DFT-PBEsol gives monoclinic Ta2Nb (C2/m, #12) a volume of 17.6 Å³ per atom. DFT (r2SCAN) predicts that orthorhombic FrCs3Br4 (Cmmm, #65) has a lattice constant a of 10.40 Å, a lattice constant b of 14.71 Å, a lattice constant c of 5.201 Å, a density of 3.926 g/cm³, a mean distance to the nearest neighbour of 3.663 Å and a shortest distance from Fr to its first shell of neighbours of 3.709 Å. DFT (LDA) predicts that monoclinic CdSnPAs (Cc, #9) has an energy of formation of -0.08 eV per atom. SCAN gives orthorhombic ScSbO4 (Cmmm, #65) a calculated smallest direct gap of 2.185 eV. GW (G0W0 from PBE) gives tetragonal In2BP3 (I-4m2, #119) (-1.2% biaxial strain parallel to (001)) (remark: doubtful) a calculated band gap of 0.85 eV. rSCAN predicts that monoclinic Sr2CAs2ClBr (Cm, #8) (remark: doubtful: it includes the strain energy of another functional's geometry) has an energy of formation of -1.16 eV per atom. DFT (LDA) predicts that tetragonal Cu2GaAlSe4 (I-4, #82) has an energy of formation of -0.54 eV per atom. DD-RSH-CAM predicts that trigonal Ba3Se2Te (P-3m1, #164) has a calculated smallest direct gap of 3.216 eV. PET-OMAD-S (machine-learned potential) gives Sc2ZnAl (P4/mmm) (+3% biaxial strain in the (110) plane, other dimensions held) a lowest optical phonon at the zone centre (negative if imaginary) of 143.4 cm⁻¹. DFT (r2SCAN) predicts that orthorhombic palladium monosilicide (-3% biaxial strain parallel to (001)) has a density of states within about 0.2 eV of the Fermi level of 0.275 states/eV per atom, an energy relative to the unstrained cell of 19.51 meV/atom and a mean in-plane stress, positive in tension of -7.138 GPa. DFT (r2SCAN) gives Zr3Ag2PdAl3 (P-62m) a density of states within about 0.2 eV of the Fermi level of 0.452 states/eV per atom. r²SCAN+D3(BJ) gives rhombohedral Ga2AlBSb4 (R3m, #160) a calculated band gap of 0.00 eV. r²SCAN+SOC predicts that tetragonal LaHfCu2 (P4/mmm, #123) (remark: doubtful: it includes the strain energy of another functional's geometry) has an energy of formation of -0.10 eV per atom. vdW-DF2 gives monoclinic InB2AlP4 (Pm, #6) an energy of formation of -0.11 eV per atom. MACE-MPA-0 (machine-learned potential) predicts that fluorite-type germania has a volume of 9.3 Å³ per atom. As measured, GeO2 (P42/mnm) has a volume of 9.26 Å³/atom (diffraction). hybrid DFT (HSE06) predicts that rhombohedral Ca2LaNbO6 (R3, #146) (-1% biaxial strain parallel to (0001)) has a calculated smallest direct gap of 5.418 eV.